{"formula": "Zr3TiSe8", "sg": "#65", "case": "+3% uniaxial strain along [010]", "xc": "r2SCAN meta-GGA", "volume per atom [Å3/atom]": 26.3}
{"formula": "MgCu2SiS2Se2", "sg": "C2", "xc": "HSE06 hybrid DFT", "volume per atom [Å3/atom]": 20.5}
{"formula": "SnGeC4", "sg": "#164", "xc": "SevenNet-l3i5 (machine-learned potential)", "volume per atom [Å3/atom]": 11.5}
{"formula": "211 MAX phase Nb2AlC", "xc": "DFT (PBEsol)", "volume per atom [Å3/atom]": 14.3}
{"formula": "MgSc2GeO6", "sg": "#187", "xc": "rigid-ion Morse (force field)", "volume per atom [Å3/atom]": 11.6}
{"formula": "Be2Zn2STe3", "sg": "#160", "xc": "PET-OMat-S (machine-learned potential)", "volume per atom [Å3/atom]": 23.7}
{"formula": "Fe3Pd2Ni", "sg": "#74", "xc": "r2SCAN meta-GGA", "volume per atom [Å3/atom]": 12.9}
{"formula": "GeBi2Se2Te2", "sg": "#166", "xc": "r2SCAN meta-GGA", "volume per atom [Å3/atom]": 28.7}
{"formula": "NaCl-type ZnPo", "xc": "HSE06 hybrid DFT", "volume per atom [Å3/atom]": 25.9, "experiment": "ZnPo (F-43m): volume = 31.39 Å³/atom (diffraction)"}
{"formula": "La4O3", "sg": "#139", "case": "-1% biaxial strain in the (001) plane", "xc": "SevenNet-0 (machine-learned potential)", "volume per atom [Å3/atom]": 19.7}
{"formula": "In5BSb6", "sg": "C222", "xc": "DFT (PBEsol)", "volume per atom [Å3/atom]": 31.2}
{"formula": "La2AgAuO4", "sg": "P-1", "case": "+2% uniaxial strain along [010]", "xc": "r2SCAN meta-GGA", "volume per atom [Å3/atom]": 18.4}
{"formula": "W2B", "sg": "#140", "case": "at 6 GPa", "xc": "PET-OMat-S (machine-learned potential)", "volume per atom [Å3/atom]": 12.2, "experiment": "W2B (I4/mcm) at ambient pressure: volume = 12.26 Å³/atom (diffraction)"}
{"formula": "RbKAg2Cl6", "sg": "#2", "xc": "DFT (PBEsol)", "remark": "doubtful: two programs disagree under PBEsol", "volume per atom [Å3/atom]": 28.8}
{"formula": "Ba2ScBiZr2O9", "sg": "#65", "xc": "r2SCAN meta-GGA", "volume per atom [Å3/atom]": 14.4}
{"formula": "α-CTa2", "sg": "P-3m1", "case": "at 7.5 GPa", "xc": "r2SCAN meta-GGA", "volume per atom [Å3/atom]": 13.5, "experiment": "CTa2 (P-3m1) at ambient pressure: volume = 13.77 Å³/atom (293 K, diffraction)"}
{"formula": "Fe2AgGa3", "sg": "#123", "xc": "DFT (PBEsol)", "volume per atom [Å3/atom]": 13.1}
{"formula": "Ni2V2O7", "sg": "C2/c", "xc": "PET-OMat-S (machine-learned potential)", "remark": "not the ground state", "volume per atom [Å3/atom]": 13.9, "experiment": "Ni2V2O7 (P21/c): volume = 11.33 Å³/atom (diffraction)"}
{"formula": "InAlO3", "sg": "#161", "case": "-1.5% biaxial strain in the (0001) plane", "xc": "SCAN+rVV10", "volume per atom [Å3/atom]": 9.9}
{"formula": "Ga8As3Sb5", "sg": "#156", "xc": "PET-OMAD-S (machine-learned potential)", "volume per atom [Å3/atom]": 26.3}
{"formula": "BaRu2SiP", "sg": "#107", "case": "-3% uniaxial strain along [001]", "xc": "HSE06 hybrid DFT", "volume per atom [Å3/atom]": 19.4}
{"formula": "Ni9AuSb2", "sg": "P4/mmm", "xc": "DFT (PBEsol)", "volume per atom [Å3/atom]": 12.3}
{"formula": "full-Heusler TiRu2Al", "xc": "SevenNet-0 (machine-learned potential)", "volume per atom [Å3/atom]": 14.2}
{"formula": "Pt2Ge3", "sg": "#164", "xc": "DFT (PBEsol)", "volume per atom [Å3/atom]": 17.6}
{"formula": "Pb2ZrSnO6", "sg": "#123", "xc": "MACE-MPA-0 (machine-learned potential)", "volume per atom [Å3/atom]": 14.4}
{"formula": "Mg2Pt9Pd", "sg": "#123", "xc": "rev-vdW-DF2", "volume per atom [Å3/atom]": 15.3}
{"formula": "PbCdSn4S6", "sg": "P2/m", "case": "at 4 GPa", "xc": "MACE-MPA-0 (machine-learned potential)", "volume per atom [Å3/atom]": 23.2}
{"formula": "NiAg2Sn3", "sg": "P3m1", "xc": "r2SCAN meta-GGA", "volume per atom [Å3/atom]": 21.1}
{"formula": "Co6Al", "sg": "#148", "case": "at 6 GPa", "xc": "MEAM (force field)", "volume per atom [Å3/atom]": 11.3}
{"formula": "BaSi2", "sg": "#212", "case": "at 4.5 GPa", "xc": "DFT-LDA", "volume per atom [Å3/atom]": 22.8, "experiment": "BaSi2 (P-3m1) at ambient pressure: volume = 25.20 Å³/atom (diffraction)"}
{"formula": "HfMnRhFe", "sg": "#129", "xc": "SevenNet-l3i5 (machine-learned potential)", "volume per atom [Å3/atom]": 14.5}
{"formula": "PtPdCo6Si4", "sg": "#6", "xc": "r2SCAN meta-GGA", "volume per atom [Å3/atom]": 11.5}